First-principles data

r2SCAN run on Rb₂Sb₂Si (space group #72) finished: volume = 39.6 A^3/atom
r2SCAN+rVV10 run on C₂UZr (space group #166) finished: modulus of rigidity = 119 GPa, elastic modulus = 286 GPa
r2SCAN run on SrLaTa2O3N3 (space group P1) finished: magnetic moment per atom = 0.00 Bohr magnetons per atom
an optimally tuned hybrid with spin-orbit coupling run on CuS₃Ta (space group #62) finished: calculated band gap = 1.16 eV [measured: band gap = 1.24 eV (photoluminescence)]
r2SCAN run on Hf3MoZn2 (space group Cmmm) finished: calculated band gap = 0.00 eV
r2SCAN+rVV10 run on GeIn₂Se (space group #141) finished: magnetic moment per atom = 0.00 Bohr magnetons per atom
r2SCAN run on Nb₃RuTa₆ (space group #11) finished: magnetic moment per atom = 0.00 Bohr magnetons per atom
r2SCAN run on Al₂₀Cr₂Pr (space group #227) (remark: 4f moments left out) finished: magnetic moment per atom = 0.14 Bohr magnetons per atom
HSE06 run on INiO₆Pb (space group #149) finished: high-frequency relative permittivity = 4.80, lowest zone-centre optical mode frequency = 78 cm⁻¹, highest phonon frequency at Γ with the non-analytical term correction = 738 cm⁻¹
r2SCAN run on C₅Ti₅V (space group #12), interstitial Ni finished: binding energy of a single interstitial Ni atom = -2.59 eV, volume change on inserting one Ni atom = 9.0 Å3, change in total magnetic moment of the cell on adding one Ni atom = 0.00 μB
DD-r2SCANH with spin-orbit coupling run on Mg4Se3S (space group R3m) finished: calculated band gap = 4.56 eV
r2SCAN+rVV10 run on Cs2AgNbTe4 (space group Fddd) finished: volume = 40.3 A^3/atom
r2SCAN run on Ba₂MgO₇Si₂ (space group #113) finished: modulus of rigidity = 44 GPa, elastic modulus = 113 GPa
r2SCAN run on AuNb₄(115) slab (space group #69) finished: γ_surf = 2.05 J/m2
r2SCAN run on Al₈C₅N (space group #166) finished: volume = 11.5 A^3/atom
r2SCAN+rVV10 run on AsBiTe₃ (space group #11) finished: ρ = 6.74 g/cm^3, energy relative to competing phases = 56 meV per atom, cohesive energy Ec = 2.70 eV/atom